First-principles data

Within HSEsol, K2TiSe3 (Cmcm) is found to have a magnetic moment of 0.00 μ_B/atom.
Within r2SCAN+U, Pr4CoIr3O14 (R-3m) (non-spin-polarized) is found to have a compression modulus of 200 GPa.
ScNbGa (P4/nmm) was studied in DFT-PBE, where its ΔHf equals -0.42 eV/atom.
LiMn3Pd2Sb3 (I-4m2) was studied in DFT-PBE, where its mean atomic volume equals 20.0 Å^3/atom.
Within DFT-PBE, MnBO3 (Pnma) is found to have a mean atomic volume of 9.5 Å^3/atom.
Experiment gives CsClO3 (R3m) a formation enthalpy of -411.7 kJ/mol (298.15 K, National Bureau of Standards evaluation of thermochemical measurements). Within DFT-PBE, CsClO3 (cesium chlorate) (P213) is found to have a ΔHf of -0.73 eV/atom.
Within r2SCAN+rVV10, Sr4Bi2O (I4mm) is found to have a mean atomic volume of 31.2 Å^3/atom.
Within mBJ, monoclinic NiP2 (C2/c) is found to have a calculated difference between the lowest direct gap and the fundamental band gap in mBJ of 0.06 eV.
Experiment gives LiIn (Fd-3m) a density of 5.158 g/cm³ (single crystal, 293 K). Within DFT-PBE, LiIn (Fd-3m) is found to have a theoretical density of 4.92 g/cm^3, an energy relative to the most stable decomposition products of 22 meV per atom, an atomisation energy per atom of 2.23 eV/atom and a D(EF) of 0.22 per eV per atom.
Within DFT (r2SCAN), Rb2NaNiF6 (I4/mmm) (bands: r2scan) is found to have a W (frontier d-orbital bandwidth) of 2.31 eV, a largest hopping integral in the frontier d bands of 0.029 eV and a variation in orbital energy among the frontier d orbitals of 2.10 eV.
Measurements on ZrBeSi (P63/mmc) find a density of 4.95 g/cm³ (filled NiAs type, X-ray diffraction). ZrBeSi (P63/mmc) was studied in DFT-PBE, where its theoretical density equals 4.87 g/cm^3, its energy relative to the most stable decomposition products equals -98 meV per atom, its atomisation energy per atom equals 5.58 eV/atom and its D(EF) equals 0.14 per eV per atom.
In experiments on CaAl2O4 (P21/c), the volume is 12.73 Å³/atom (diffraction). Within DFT (r2SCAN), CaAl2O4 (monocalcium aluminate) (Fd-3m) is found to have a mean atomic volume of 10.8 Å^3/atom.
Within r2SCAN+rVV10, AcPdSb (F-43m) is found to have a theoretical density of 8.86 g/cm^3, an energy relative to the most stable decomposition products of 109 meV per atom and an atomisation energy per atom of 4.84 eV/atom.
Within r2SCANh, Li2MgS2 (P-3m1) is found to have a calculated direct gap Eg^dir of 5.17 eV, a theoretical density of 2.12 g/cm^3 and an energy relative to the most stable decomposition products of 22 meV per atom.
Experiment gives MnO(OH) (P21/c) a volume of 8.45 Å³/atom (diffraction). Within DFT-PBEsol, γ-manganese oxyhydroxide (P21/c) is found to have a mean atomic volume of 8.1 Å^3/atom.
Within r2SCAN+rVV10, PbPdO2 (lead palladium oxide) (Imma) is found to have a compression modulus of 101 GPa.